In the lab, W2B (I4/mcm) shows a = 5.57, c = 4.75 Å (C16). Calculations on W2B (I4/mcm) with DFT (PBEsol) yield a lattice constant a of 5.542 Å and a c of 4.751 Å. Measurements on Si (phase not stated) find a density of 2.33 g/cm³ (p+ diffused layer). With DFT (PBEsol), we obtain for β-tin Si (I41/amd) a lattice constant a of 4.774 Å, a c of 2.639 Å, a mass density of 3.101 g/cm³, a mean nearest-neighbour distance of 2.477 Å and an average nearest-neighbor distance around Si (CN = 6) of 2.531 Å. Calculations on In5PAsSb3 (R3m) with DFT (PBEsol) yield a lattice constant a of 4.460 Å, a c of 54.73 Å, a mass density of 5.522 g/cm³, a mean nearest-neighbour distance of 2.684 Å and a shortest interatomic distance of 2.551 Å. Calculations on cubic PbCoNb (F-43m) with DFT (PBEsol) yield a lattice constant a of 5.977 Å, a mass density of 11.17 g/cm³, a mean nearest-neighbour distance of 2.588 Å and a shortest interatomic distance of 2.588 Å. Calculations on a nanosheet of Pt2TiS2Se4 with r2SCAN meta-GGA yield a lattice constant a of 3.604 Å, a b of 18.27 Å, a mean nearest-neighbour distance of 2.441 Å, a thickness between the outermost atoms of 3.138 Å and an average nearest-neighbor distance around S (CN = 3) of 2.414 Å. With PBE+D3(BJ), we obtain for Se substituting for S (site 1 of 4) in Mo3ReS8 (Pmm2) (1 in 16) a lattice constant a of 3.142 Å, a b of 12.16 Å, a c of 5.454 Å, an avg. dopant–NN distance (3 neighbors) of 2.536 Å and a ΔV/V (per-atom volumes) of 1.231 %. Calculations on a substitutional selenium impurity at the arsenic site (next to 1 Be and 3 Ge) in rhombohedral BeGeAs2 (R3m) (sublattice concentration 1/14) with DFT-LDA yield a lattice constant a of 3.805 Å, a c of 18.48 Å, an avg. dopant–NN distance (4 neighbors) of 2.481 Å and a ΔV/V (per-atom volumes) of 0.764 %. In experiments on unstrained Se (trigonal A8, P3121), a = 4.364, c = 4.959 Å (298 K). Calculations on trigonal elemental selenium (Se) (P3121) (ε_biaxial = -2.25%, strain plane (0001)) with DFT (PBEsol) yield a lattice constant a of 3.974 Å and a c of 5.171 Å. Calculations on orthorhombic GeSiO4 (Cmmm) with r2SCAN meta-GGA yield a lattice constant a of 6.046 Å, a b of 6.112 Å, a c of 2.776 Å, a mass density of 5.333 g/cm³, a mean nearest-neighbour distance of 1.804 Å and an average nearest-neighbor distance around Ge (CN = 6) of 1.876 Å. Calculations on HfGeO4 (Cmmm) with DFT (PBE) yield a lattice constant a of 6.564 Å, a b of 6.700 Å and a c of 3.074 Å. Calculations on a substitutional gold impurity at the cobalt site (site 3 of 5) in hexagonal Co2Rh (P-6m2) (4.17% Au doping) with DFT (PBE) yield a lattice constant a of 2.632 Å, a c of 25.04 Å, an avg. dopant–NN distance (12 neighbors) of 2.654 Å and a ΔV/V (per-atom volumes) of 1.525 %. Calculations on Pb substituting for In in InGaAlAs3 (P3m1) (1 in 4) with r2SCAN meta-GGA yield a lattice constant a of 4.134 Å, a c of 10.19 Å, an avg. dopant–NN distance (4 neighbors) of 2.733 Å and a ΔV/V (per-atom volumes) of 2.052 %. Calculations on a substitutional nitrogen impurity at the oxygen site (4-fold site) in hexagonal gadolinium(III) oxide (P-3m1) (16.7% N doping) with DFT-LDA yield a lattice constant a of 3.687 Å, a c of 5.737 Å, an avg. dopant–NN distance (4 neighbors) of 2.235 Å and a ΔV/V (per-atom volumes) of 0.220 %. Calculations on a substitutional lead impurity at the antimony site in triclinic Bi3SbSeTe5 (P1) (sublattice concentration 1/4) with r2SCAN+rVV10 yield a lattice constant a of 4.323 Å, a b of 7.502 Å, a c of 10.63 Å, an avg. dopant–NN distance (6 neighbors) of 3.184 Å and a ΔV/V (per-atom volumes) of -0.012 %. With PBE+D3(BJ), we obtain for monoclinic MoW3S5Se3 (Cm) a lattice constant a of 25.36 Å, a b of 3.199 Å and a c of 5.538 Å. Calculations on a substitutional iodine impurity at the sulfur site (next to 3 W) in hexagonal MoWS4 (P-6m2) (sublattice concentration 1/16) with rVV10 yield a lattice constant a of 3.228 Å, a c of 12.77 Å, an avg. dopant–NN distance (3 neighbors) of 2.853 Å and a ΔV/V (per-atom volumes) of 3.405 %. In the lab, MnSi (P213) shows a = 4.556 Å (diffraction) and a density of 5.9 g/cm³ (cubic). With DFT (PBEsol), we obtain for B20 manganese silicide a lattice constant a of 4.483 Å, a mass density of 6.119 g/cm³, a mean nearest-neighbour distance of 2.267 Å and a shortest interatomic distance of 2.267 Å. With PBE+D3(BJ), we obtain for trigonal PbAl2GeI2 (P3m1) a lattice constant a of 4.029 Å, a c of 11.88 Å, a mass density of 5.841 g/cm³, a mean nearest-neighbour distance of 2.829 Å and an average interlayer spacing of 11.88 Å. With r2SCAN meta-GGA, we obtain for a substitutional antimony impurity at the tellurium site in cubic cesium hexaiodotellurate (Cs2TeI6) (Fm-3m) (sublattice concentration 1/4) a lattice constant a of 11.87 Å, an avg. dopant–NN distance (6 neighbors) of 2.949 Å and a ΔV/V (per-atom volumes) of -0.581 %. With DFT (PBE), we obtain for a substitutional antimony impurity at the selenium site in tetragonal bismuth oxyselenide (Bi2O2Se) (I4/mmm) (sublattice concentration 1/5) a lattice constant a of 3.936 Å, a c of 12.65 Å, an avg. dopant–NN distance (20 neighbors) of 3.619 Å and a ΔV/V (per-atom volumes) of 2.451 %. In experiments on ZnO (Fm-3m), a = 4.28 Å (NaCl type) and the density is 6.91 g/cm³ (rock salt). With DFT (PBE), we obtain for rock salt zinc(II) oxide (Fm-3m) a lattice constant a of 4.330 Å, a mass density of 6.659 g/cm³, a mean nearest-neighbour distance of 2.165 Å and a shortest interatomic distance of 2.165 Å. Calculations on monoclinic TiZrSe4 (P2/m) (ε_biaxial = +2.4%, strain plane (100)) with PBE+D3(BJ) yield a lattice constant a of 5.855 Å, a b of 3.700 Å and a c of 6.415 Å. Experiment gives BaSnO3 (Pm-3m) a = 4.119 Å (cubic perovskite, XRD) and a density of 7.24 g/cm³ (cubic, 298 K). Calculations on cubic BaSnO3 (Pm-3m) with DFT (PBEsol) yield a lattice constant a of 4.125 Å, a mass density of 7.194 g/cm³, a mean nearest-neighbour distance of 2.233 Å and an average nearest-neighbor distance around Ba (CN = 12) of 2.917 Å. With DFT (PBE), we obtain for trigonal CuLi5Cl6 (P3m1) a lattice constant a of 3.917 Å and a c of 18.91 Å.